DFT results

- NiAu5Ag2 in I4/mmm: r2SCAN+rVV10 lowest optical-branch frequency at the BZ center (negative for an imaginary mode) 58.88 cm⁻¹
- orthorhombic FeIrNbNi in Pmmm, spins parallel: r2SCAN volume per atom 13.4 Å^3/atom
- orthorhombic Hf3Pb in Cmcm: SevenNet-0 (machine-learned potential) (remark: doubtful) G_VRH 17.21 GPa, E_VRH 49.00 GPa, Poisson's ratio (Voigt–Reuss–Hill average) 0.423, longitudinal sound speed in the polycrystalline material 3.077 km s⁻¹, aggregate shear-wave velocity VS 1.121 km s⁻¹, Debye temperature derived from elastic moduli 134.2 K
- tetragonal AgIn5 in I4/mcm, at 3 GPa: PBEsol volume per atom 23.0 Å^3/atom
- Mg4Pd3Au in R-3m: PET-MAD-S 1.6 (machine-learned potential) (remark: without LO-TO splitting) ω_max(Γ) 284 cm⁻¹
- ReMoO6 in P4/mmm: revTPSS density of states within about 0.2 eV of the Fermi energy 0.159 states/eV per atom
- orthorhombic Cu3F7Fe in Cmmm: TPSS computed band gap 0.00 eV
- hexagonal Ge4HfNi6 in P-6m2: r2SCAN compression modulus 181 GPa
- sanmartinite (O4WZn), +1% uniaxial strain along [001]: HSE06 computed band gap 4.46 eV
- orthorhombic Ge4La3Rh4 in Immm: AM05 density of states within about 0.4 eV of the Fermi energy 0.579 states/eV per atom
- orthorhombic LaO3Sc in Imma, on the lattice of LaYO3: B1WC computed smallest direct gap 4.987 eV; vs experiment: unstrained LaO3Sc (Pnma): band gap 6.0 eV (onset of optical conductivity)
- triclinic C28H15N5 in P-1, at 1.5 GPa: HSE06+D3(BJ) volume per atom 9.3 Å^3/atom; vs experiment: C28H15N5 (P-1) at ambient pressure: volume 10.91 Å³/atom (293 K, diffraction)